Computed values

When Zr2MoRu3Si3 [Amm2] (+2% uniaxial strain along [100]) is calculated with DFT-r2SCAN, the unit-cell parameter a is 3.795 angstrom, the length of lattice vector b is 10.89 angstrom, the c is 6.655 angstrom, the ρ_calc is 8.043 g/cm^3, the avg. NN distance rNN is 2.528 angstrom and the minimum first-shell distance around Si is 2.410 angstrom. We ran DFT-r2SCAN on ordered Ta0.25Nb0.75P [No. 5] (uniaxial strain ε = +1.5% along [100]) and found that its unit-cell parameter a is 4.786 angstrom, its length of lattice vector b is 11.35 angstrom, its c is 4.715 angstrom, its ρ_calc is 7.566 g/cm^3, its avg. NN distance rNN is 2.536 angstrom and its minimum first-shell distance around Nb is 2.536 angstrom. We ran DFT-PBE on Ru5Rh [No. 25] (uniaxial strain ε = +3% along [100]) and found that its unit-cell parameter a is 2.804 angstrom, its length of lattice vector b is 12.81 angstrom, its c is 4.683 angstrom, its ρ_calc is 12.01 g/cm^3, its avg. NN distance rNN is 2.642 angstrom and its minimum first-shell distance around Ru is 2.630 angstrom. In experiments on unstrained NaO (hexagonal, P-62m), the density is 2.6 g/cm³. We ran DFT-PBE on NaO [Immm] (-2.4% biaxial strain in the (010) plane) and found that its unit-cell parameter a is 3.536 angstrom, its length of lattice vector b is 4.977 angstrom, its c is 5.996 angstrom, its ρ_calc is 2.454 g/cm^3, its avg. NN distance rNN is 1.946 angstrom and its minimum first-shell distance around O is 1.540 angstrom. When ordered GaTe0.25Se0.5S0.25 [No. 160] (ε_biax = -1.2% in the (0001) plane) is calculated with PBE+D3(BJ), the unit-cell parameter a is 3.767 angstrom, the c is 48.03 angstrom, the ρ_calc is 5.034 g/cm^3, the avg. NN distance rNN is 2.459 angstrom, the minimum first-shell distance around Ga is 2.398 angstrom and the maximum distance from Ga to its first-shell neighbors is 2.598 angstrom. As measured, unstrained Cs6OCl4 (R-3c) has a = 13.247, c = 16.58 Å (diffraction). When Cs6OCl4 [No. 167] (uniaxial strain ε = -0.8% along [11-20]) is calculated with DFT-PBEsol, the unit-cell parameter a is 13.12 angstrom, the c is 16.55 angstrom, the ρ_calc is 3.876 g/cm^3, the avg. NN distance rNN is 3.047 angstrom, the minimum first-shell distance around O is 2.809 angstrom and the maximum distance from O to its first-shell neighbors is 2.817 angstrom. When ordered LiCd0.5Zn0.5P [No. 160] (ε_biax = +2% in the (0001) plane) is calculated with DFT-PBEsol, the unit-cell parameter a is 4.227 angstrom, the c is 20.17 angstrom, the ρ_calc is 4.048 g/cm^3, the avg. NN distance rNN is 2.494 angstrom, the minimum first-shell distance around P is 2.426 angstrom and the maximum distance from P to its first-shell neighbors is 2.662 angstrom. When ordered TaW0.5Mo0.5Se4 [No. 156] (ε_biax = -1.5% in the (0001) plane) is calculated with PBE+D3(BJ), the unit-cell parameter a is 3.303 angstrom, the c is 25.50 angstrom, the ρ_calc is 8.778 g/cm^3, the avg. NN distance rNN is 2.554 angstrom, the minimum first-shell distance around Ta is 2.572 angstrom and the maximum distance from Ta to its first-shell neighbors is 2.572 angstrom.